Computed values

Sr₃Al₂SnGe in Imm2, neutral Ge-on-Al antisite (Ge_{Al}) (next to 1 Al and 2 Ge), 35 atoms/cell; r²SCAN+rVV10; density of states N(E) averaged over approximately E_F ± 0.4 eV: 0.308 states/eV per atom
Pd₈InGa₂(001) surface in Immm, film 12.1 angstroms in thickness; HSEsol (remark: doubtful: it includes the strain energy of another functional's geometry); surface energy: 1.62 J/m^2
ilmenite-type magnesium metagermanate; MACE-MPA-0 (machine-learned potential); V/N: 10.1 Å³/atom [measured: volume = 9.67 Å³/atom (diffraction)]
Nb8In in I4/mmm, (110) surface, 13.9 Å film; DFT-r2SCAN; surface energy: 2.58 J/m^2
PbAl₂ZrO₆(101̄0) surface in P3̄m1, film 11.9 angstroms in thickness; HSEsol; ionisation energy: 5.64 eV
BaCuO₄ in P1̄; DFT-PBEsol; formation energy: -1.22 eV/atom
HfTiCr4 in F-43m, neutral Hf-on-Ti antisite, 24-atom cell; DFT-HSE06; density of states N(E) averaged over approximately E_F ± 0.4 eV: 0.435 states/eV per atom
Na₂Al₂SSe₃ in C2; DFT (LDA); theoretical largest energy gap near the Fermi level: 2.738 eV; theoretical occupied-unoccupied gap: 2.738 eV
Ru₆ZnSi₅ in C2/m; DFT-HSE06; density of states N(E) averaged over approximately E_F ± 0.4 eV: 0.174 states/eV per atom
antifluorite magnesium silicide; HSE12s; theoretical lowest direct band-gap energy E_dir: 2.545 eV [measured: smallest direct gap = 2.27 eV (antifluorite, E0 transition at k = 0, tentative assignment, electroreflectance)]
VCr2AlB4 in Pmmm, Fe substituting for Cr, 1 in 8; MS-B86bl; density of states N(E) averaged over approximately E_F ± 0.4 eV: 0.370 states/eV per atom
Sc2BiSe in C2/m; optPBE-vdW; density of states N(E) averaged over approximately E_F ± 0.4 eV: 0.556 states/eV per atom
PbCdSnS₃(112̄0) surface in P3m1, film 4.0 angstroms in thickness; MS0; ionisation energy: 5.20 eV
CdZn₂S₂Se(112̄0) surface in R3m, film 5.9 angstroms in thickness; PET-MAD-S 1.6 (machine-learned potential); surface energy: 0.39 J/m^2
Y₅IrZn₄(110) surface in P4/mmm, film 9.9 angstroms in thickness; DFT-r2SCAN; WF: 3.47 eV
Cs₂CaZn₂Se₂S₂ in C2/m; r²SCAN+SOC; effective mass of electrons: 0.30 m_0
cesium hexafluorotitanate (Cs₂TiF₆) in Fm3̄m, (110) surface plane, film 12.7 angstroms in thickness; DFT-r2SCAN; theoretical energy gap: 5.37 eV
titanium monoselenide (TiSe) in P6̄m2, S substitutional on Se (S_{Se}), 1 out of 18; DFT-HSE06 (remark: doubtful: it includes the strain energy of another functional's geometry); substitution energy E_sub: -0.57 eV
KZnP(112̄0) surface in P6̄m2, film 6.0 angstroms in thickness; DFT-HSE06; theoretical energy gap: 1.62 eV
LaAg₂Si₂ in I4/mmm; DFT-r2SCAN; a-axis length: 4.315 Å; lattice parameter c: 10.62 Å [measured: a = 4.295, c = 10.64 Å (diffraction)]
Y₃RhNi(010) surface in P2₁/m, film 3.9 angstroms in thickness; DFT-r2SCAN; density of states N(E) averaged over approximately E_F ± 0.2 eV: 0.672 states/eV per atom
ZrGaAl₂ in I4/mmm; DFT-r2SCAN; a-axis length: 3.912 Å; lattice parameter c: 9.123 Å
Hg3STe2 in C2, Sb substituting for Te, 1 in 8; mBEEF (remark: doubtful: it includes the strain energy of another functional's geometry); substitution energy E_sub: 1.10 eV
Hf₆CuZn₅(001) surface in Immm, film 20.7 angstroms in thickness; mBEEF; WF: 4.36 eV